Calculated properties

Formula	Symmetry	Case	Theory	Remark	Result	expt.
CoNiIr<sub>4</sub>	P4/mmm	-	HSE	doubtful	atomic volume 13.5 Å³ per atom	-
Sr4SnTe5	I4/mmm	+0.75% uniaxial strain along [001]	WC	-	theoretical band-gap energy 0.85 eV	-
Hf2TaMoS4Se4	C2/m	-	LDA	not the ground state	near-Fermi-level density of states (DOS, window half-width ≈ 0.4 eV) 0.550 states/eV per atom; maximum spin magnetic moment on a single atom 0.000 μ_B	-
Sc<sub>2</sub>H<sub>2</sub>ClBr<sub>3</sub>	P3m1	-	HSE06+D3	-	frequency of the lowest Γ-point optical mode (negative values denote imaginary frequencies) 15.80 cm⁻¹	-
ZrHfZn	I4mm	-	PET-MAD-S 1.6 (machine-learned potential)	-	enthalpy of formation -0.21 eV atom⁻¹	-
Rh4Fe	I4/m	-	AM05	not the ground state	near-Fermi-level density of states (DOS, window half-width ≈ 0.2 eV) 1.248 states/eV per atom; DOS spin polarization near E<sub>F</sub> 5.93 %; maximum spin magnetic moment on a single atom 2.945 μ_B	-
MgPtPdGa	Pmmm	-	mBEEF	-	atomic volume 14.5 Å³ per atom	-
PdSe<sub>2</sub>	P2<sub>1</sub>/c	at 2 gigapascals	GGA-PBEsol	without LO-TO splitting	maximum zone-center phonon frequency (no LO-TO splitting) 228 cm⁻¹	PdSe2 (orthorhombic puckered pentagonal layered, Pbca) at ambient pressure: highest zone-centre phonon 271.5 cm⁻¹ (300 K, Raman)
In<sub>4</sub>SbAs<sub>5</sub>	Imm2	-	GGA-PBEsol	-	frequency of the lowest Γ-point optical mode (negative values denote imaginary frequencies) 27.36 cm⁻¹	-
Cu3N	Pm-3m	+0.8% biaxial strain in the (110) plane	r²SCAN	-	theoretical band-gap energy 0.21 eV	unstrained Cu3N (anti-ReO3, Pm-3m): optical gap 1.92 eV (UV-vis absorption)
Sc<sub>3</sub>IrGa<sub>2</sub>AlGe<sub>2</sub>	Amm2	-	r²SCAN	-	atomic volume 17.4 Å³ per atom	-
ScAlRu2	Fm-3m	-	revTPSS	-	enthalpy of formation -0.53 eV atom⁻¹	-